formula; space group; system; theory; remark; highest Γ-point phonon frequency [cm-1]; expt.
C10H10Cl2CdN6O2; P-1; at 3 GPa; r2SCAN+D3(BJ); without LO-TO splitting; 3537; -
C6H14N4O4Te2; P-1; -; r2SCAN+D3(BJ); without LO-TO splitting; 3547; -
Zn2PtSn; Cmc21; -; MACE-MPA-0 (machine-learned potential); without LO-TO splitting; 176; -
PdAu6Al; I4/mmm; -; PET-OMat-S (machine-learned potential); without LO-TO splitting; 194; -
Ga3BN2As2; Pm; -; MACE-MPA-0 (machine-learned potential); without LO-TO splitting; 557; -
chalcopyrite AuInTe2; -; -; optB88-vdW; without LO-TO splitting; 158; -
Au7Ag2; P-31m; -; MACE-MPA-0 (machine-learned potential); without LO-TO splitting; 131; -
BaMgZn2; R3m; -; PET-OMat-S (machine-learned potential); without LO-TO splitting; 220; -
zinc molybdenum oxide; I41/a; -; DFT-PBEsol; without LO-TO splitting; 850; ZnMoO4 (P2/c): highest zone-centre phonon 878 cm⁻¹ (powder, FT-Raman)
Ti7CoCu8; Pmm2; -; EAM (force field); without LO-TO splitting; 303; -
Mn2Pt3Ni2; Cm; -; MACE-MPA-0 (machine-learned potential); without LO-TO splitting; 226; -
Hf2Co3Ni4; C2/m; -; SevenNet-l3i5 (machine-learned potential); without LO-TO splitting; 342; -
LiZrCu4; F-43m; -; PET-OMAD-S (machine-learned potential); without LO-TO splitting; 357; -
Mn4NbGa3; I4/mmm; -; PET-OMat-S (machine-learned potential); without LO-TO splitting; 262; -
CoPtAs; F-43m; -; DFT-PBEsol; without LO-TO splitting; 237; -
Au4AlGa3O8; P1; -; MACE-MPA-0 (machine-learned potential); "doubtful: it relaxed to a cell whose proportions differ from the given one's by over 8%; without LO-TO splitting"; 743; -
LaNi4Sb2; R-3m; -; MACE-MPA-0 (machine-learned potential); without LO-TO splitting; 215; -
lanthanum lutetium oxide; P3m1; -; SevenNet-0 (machine-learned potential); without LO-TO splitting; 515; -
Ru4NiSi5; C2/m; -; DFT-PBEsol; without LO-TO splitting; 355; -
dhcp aluminium; -; +2.25% (0001) biaxial strain; EAM (force field); without LO-TO splitting; 316; -
Pd9HfPb2; P-3m1; -; PET-OMat-S (machine-learned potential); without LO-TO splitting; 178; -
TiMo2; P63/mmc; -; hybrid DFT (HSE06); without LO-TO splitting; 350; -
NiPt2Cu4; R3m; -; EAM (force field); without LO-TO splitting; 272; -
Ta2Cr; I4/mmm; -; DFT-PBEsol; without LO-TO splitting; 234; -
Ru3Cu2; R-3m; -; SevenNet-l3i5 (machine-learned potential); without LO-TO splitting; 236; -
V2Al; Cmcm; -; DFT (r2SCAN); without LO-TO splitting; 392; -
Nb2WIrO8; Imm2; -; PET-OMat-S (machine-learned potential); without LO-TO splitting; 719; -
ZrRuCoMg; F-43m; -; hybrid DFT (HSE06); "doubtful: a missing or small moment may come from starting with too little spin, or none; without LO-TO splitting"; 314; -
Nb2TaW6; C2/m; -; PET-OMat-S (machine-learned potential); without LO-TO splitting; 250; -
FeIr3Ga2; P4/mmm; -; SevenNet-0 (machine-learned potential); without LO-TO splitting; 232; -
Au3AgIn3Sb2; I-4m2; -; DFT-PBEsol; without LO-TO splitting; 153; -
NaLa2TlSe4; P2/m; -; PET-OMat-S (machine-learned potential); without LO-TO splitting; 160; -